Compound & Space group & Functional & Static dielectric constant & measured \\
\hline
CaFeSi2O6 & C2/c & PBE+D3 & 24.1 & static permittivity = 9 (hedenbergite) \\
rock-salt CoO & Fm-3m & HSE06 & 13.6 & static permittivity = 12.9 (single crystal, 298 K, dielectric measurement) \\